DFT results

## SrAuBi (F-43m)
r²SCAN results
volume: 30 Å³/atom
experiment: SrAuBi (P63/mmc): volume = 28.80 Å³/atom (diffraction)

## CuIr (R3̄m)
r²SCAN results
volume: 13 Å³/atom